First-principles data

compound; space group; theory; volume [Å³ per atom]; experiment
Ca3Au5; No. 189; r²SCAN; 22.8; -
La16WMo7O48; No. 8; HSE; 16.1; -
La4BiS3; No. 139; r²SCAN+rVV10; 28.2; -
Ba2NbN3; No. 15; r²SCAN; 20.2; -
MgAl2GeN4; No. 7; HSE; 11.0; -
LiMn4N4; No. 87; r²SCAN; 10.4; -
Cu4GaAl3(SO4)8; C2/m; r²SCANh; 12.5; -
TaRu5; P-62m; LDA; 13.7; -
Ge23O44(AsO4); No. 5; r²SCANh; 13.6; -
La2MgSb2; No. 139; r²SCAN; 31.3; -
Sc2Mo3Ge4; No. 62; r²SCAN; 16.5; -
Cu16NbP15N32; I-4; r²SCANh; 9.7; -
Sc6As5Te; No. 12; r²SCAN; 21.3; -
Hf3Ni2Rh3B; No. 189; r²SCAN; 14.1; -
Ti8O13; R-3; r²SCAN+rVV10; 11.4; -
Bi4Se2S; No. 166; r²SCAN+D4; 30.2; -
K3Ca2F7; No. 139; r²SCAN+rVV10; 17.6; -
YRh2Ge2; No. 139; r²SCAN; 17.4; volume 17.18 Å³/atom (diffraction)
Ca16PtSi7O32; No. 8; r²SCAN; 13.9; -
LaNi4As2; P42/mnm; r²SCAN; 14.8; -
Cu2CdSnSeS3; Cm; HSE06+D3; 21.3; -
InZr2S4; No. 10; r²SCAN+rVV10; 25.1; -
W2In; No. 164; r²SCAN; 17.2; -
CuPtAsSe2; No. 13; r²SCAN+rVV10; 21.2; -